Calculated properties

Task: estimate the HSE06 result for Fe4Ti2SiGe in P4/nmm (2 + 2 superlattice).
Answer: formation energy -0.20 eV atom⁻¹

Task: estimate the MACE-MPA-0 (machine-learned potential) result for MoAs₂ (molybdenum diarsenide) in P6₃/mmc, no. 194 (remark: doubtful: it relaxed to a cell whose proportions differ from the given one's by over 8%).
Answer: formation energy -0.20 eV atom⁻¹

Task: estimate the SevenNet-0 (machine-learned potential) result for PtNiCo₄ in P2₁/m, no. 11 (4 + 4 superlattice).
Answer: formation energy -0.01 eV atom⁻¹

Task: estimate the PBEsol result for Zn₂Au in Fm3̄m, no. 225.
Answer: formation energy -0.11 eV atom⁻¹

Q: What does PET-OMat-S (machine-learned potential) give for InNi₂La in Pmma, no. 51?
A: The formation energy is -0.43 eV atom⁻¹.

Q: What does PBEsol give for ZnMgC₃ in P2/m, no. 10 (1 + 1 superlattice)?
A: The formation energy is 0.42 eV atom⁻¹.

Task: estimate the r2SCAN result for BaZrAs2 in P63/mmc.
Answer: formation energy -1.34 eV atom⁻¹

In experiments on TaSi2 (P6222), the formation enthalpy is -28 kcal/mol, or -0.405 eV/atom (approximate value).
Q: What does rMS-RPBEl give for TaSi₂ (tantalum disilicide) in I4/mmm, no. 139?
A: The formation energy is -0.38 eV atom⁻¹.

Q: What does LDA give for CoFeZr₄ in I422, no. 97 (remark: doubtful: it includes the strain energy of another functional's geometry)?
A: The formation energy is -0.22 eV atom⁻¹.

As measured, GaMo3 (Pm-3n) has a formation enthalpy of -66.4 kJ/mol (powder, high-temperature direct synthesis calorimetry).
Task: estimate the r2SCAN result for A15 GaMo₃ in Pm3̄n, no. 223.
Answer: formation energy -0.19 eV atom⁻¹

Task: estimate the RPA@r2SCAN result for B2 RuV in Pm3̄m, no. 221.
Answer: formation energy -0.29 eV atom⁻¹

Q: What does rVV10 give for NbSeSH in R3m, no. 160 (2 + 2 superlattice)?
A: The formation energy is -0.82 eV atom⁻¹.

Task: estimate the r2SCAN result for RhIrFe₂Ti₄ in P4/mmm, no. 123 (1 + 1 superlattice) (remark: doubtful: it includes the strain energy of another functional's geometry).
Answer: formation energy -0.58 eV atom⁻¹

Task: estimate the HSE06 result for Ir₄NiCoSi₄ in P3̄m1, no. 164 (1 + 1 superlattice).
Answer: formation energy -0.66 eV atom⁻¹

Task: estimate the HSE06 result for Cu₂Pd₃ in R3̄m, no. 166.
Answer: formation energy -0.08 eV atom⁻¹

Task: estimate the r2SCAN+D3(BJ) result for TaYS₄ in P2/m, no. 10.
Answer: formation energy -1.64 eV atom⁻¹

Q: What does r2SCAN give for MoHf₄ in C2/m, no. 12?
A: The formation energy is 0.04 eV atom⁻¹.

Task: estimate the AM05 result for BaCoRhAs2 in I-4m2 (remark: doubtful: it includes the strain energy of another functional's geometry).
Answer: formation energy -0.70 eV atom⁻¹

Q: What does TPSS give for fergusonite lutetium niobate (remark: doubtful: it includes the strain energy of another functional's geometry)?
A: The formation energy is -3.21 eV atom⁻¹.

Task: estimate the HSE06 result for NaSrHgBi in F-43m.
Answer: formation energy -0.67 eV atom⁻¹

Task: estimate the PET-MAD-S 1.6 (machine-learned potential) result for A15 AlMo₃ in Pm3̄n, no. 223.
Answer: formation energy -0.25 eV atom⁻¹

Task: estimate the PET-OMat-S (machine-learned potential) result for PtCaSi in P4/nmm, no. 129.
Answer: formation energy -0.78 eV atom⁻¹

Q: What does RPA@r2SCAN give for TiNbNi2Cu2 in P-3m1?
A: The formation energy is -0.11 eV atom⁻¹.

Q: What does LDA give for NaAgCd2In2S6 in Pm (1 + 1 superlattice) (remark: doubtful: it includes the strain energy of another functional's geometry)?
A: The formation energy is -0.70 eV atom⁻¹.